Cd1 In1 in Pmmn
functional: PBE+D3
DOS within ~0.2 eV of E_F: 0.428 states/eV per atom

4H-zinc sulfide, +3.6% biaxial strain in the (0001) plane
functional: GGA-PBE
remark: without LO-TO splitting
highest optical phonon frequency at Γ: 315 cm^-1
experiment: unstrained ZnS (F-43m): highest zone-centre phonon 277 cm⁻¹ (Raman scattering at room temperature)

Al1 As2 B5 N4 in P3m1, on the lattice of AlB5N4P2
functional: r²SCAN+rVV10
mean NN distance: 1.761 angstrom
average distance from the As site to its 3 nearest neighbors: 2.015 angstrom

cadmium metaphosphate (CdP2O6) in C2/m
functional: WC
calculated lowest direct band-gap energy E_dir: 3.236 eV

h-scandium nitride
functional: r²SCAN
static k value: 25.9
experiment: ScN (Fm-3m): static permittivity 29.5 (film, spectroscopic ellipsometry)

HfS2 in Fd-3m
functional: GGA-PBEsol
calculated lowest direct band-gap energy E_dir: 0.558 eV

Ge2 Si1 in I4/mmm
functional: PET-OMAD-S (machine-learned potential)
average volume per atom: 17.1 A^3/atom

Se2 Sn3 in P21/m
functional: r²SCAN
remark: doubtful: it includes the strain energy of another functional's geometry
formation energy per atom: -0.16 eV per atom

iron (Fe) in Fm-3m
functional: PET-OMat-S (machine-learned potential)
bulk modulus B_0: 108 GPa
experiment: Fe (Im-3m): bulk modulus 168.3 GPa (isothermal)

MgS in F-43m
functional: GGA-PBEsol
Hill-averaged shear modulus G_H: 18.25 GPa
Young's modulus (Voigt–Reuss–Hill average): 49.59 GPa
elastic modulus C11: 71.29 GPa
elastic modulus C12: 52.03 GPa
elastic modulus C44: 27.96 GPa

Bi1 S4 Sb1 Sn1 in I-4m2
functional: GGA-PBEsol
formation energy per atom: -0.29 eV per atom

Nb1 O5 V1 in Cm, +2.4% biaxial strain in the (010) plane, other dimensions held
functional: GGA-PBEsol
strain energy: 10.70 meV per atom

Co1 Ir1 Ru1 Ta1 in Pmmm
functional: r²SCAN
lattice parameter along the a axis: 3.766 angstrom
cell length b: 3.803 angstrom
c-axis lattice parameter: 3.856 angstrom
crystallographic density D_x: 16.03 g/cm³
mean NN distance: 2.676 angstrom
minimum distance from Ir to its nearest neighbors: 2.676 angstrom

C3 Hf4 N5 Zr4 in Cm
functional: GGA-PBEsol
lattice parameter along the a axis: 10.73 angstrom
cell length b: 3.231 angstrom
c-axis lattice parameter: 11.20 angstrom
crystallographic density D_x: 10.30 g/cm³
mean NN distance: 2.267 angstrom
conventional unit-cell parameter β: 100.1 °

ordered In0.5Al0.5P in P-4m2, +0.5% biaxial strain in the (001) plane
functional: CHGNet 0.3.0+D3(BJ) (machine-learned potential)
average volume per atom: 22.3 A^3/atom

β-tungsten disilicide, +2.25% biaxial strain in the (10-10) plane
functional: B3LYP
calculated bandgap energy: 0.84 eV
experiment: WSi2 (hexagonal, P6222): band gap 0.4 eV (film, thermal gap from intrinsic region above 800 K, metastable phase, sheet resistivity vs temperature)

O6 Re1 W1 in P4/mmm
functional: GGA-PBE
DOS within ~0.2 eV of E_F: 0.170 states/eV per atom

Fe4GaAlB4 in Cmmm, no spin
functional: GGA-PBEsol
calculated bandgap energy: 0.00 eV

Co1 Ge1 Ni1 Si1 in P21, +2% biaxial strain in the (001) plane
functional: GGA-PBE
DOS within ~0.2 eV of E_F: 0.512 states/eV per atom
strain energy: 6.427 meV per atom
mean biaxial stress (tension positive): 4.202 GPa

ordered HgS0.5Se0.5 in Cm, +2.4% biaxial strain in the (001) plane
functional: GGA-PBEsol
lattice parameter along the a axis: 16.10 angstrom
cell length b: 4.358 angstrom
c-axis lattice parameter: 7.259 angstrom
crystallographic density D_x: 7.676 g/cm³
mean NN distance: 2.598 angstrom
minimum distance from Se to its nearest neighbors: 2.657 angstrom

Nb3 O8 Ti1 in Cmmm
functional: MACE-MPA-0 (machine-learned potential)
formation energy per atom: -2.75 eV per atom

Ta2Se5 in Cmmm, at 0.5 GPa
functional: GGA-PBE
lattice parameter along the a axis: 5.155 angstrom
cell length b: 15.50 angstrom
c-axis lattice parameter: 4.998 angstrom
crystallographic density D_x: 6.292 g/cm³
mean NN distance: 2.512 angstrom
minimum distance from Ta to its nearest neighbors: 2.475 angstrom

Y in R-3m, at 6 GPa
functional: GGA-PBE
DOS within ~0.2 eV of E_F: 1.350 states/eV per atom
enthalpy relative to hcp: -12.77 meV per atom

Lu4 Mg1 Pd2 Zn1 in R-3m, +2.4% biaxial strain in the (0001) plane
functional: GGA-PBE
average volume per atom: 22.2 A^3/atom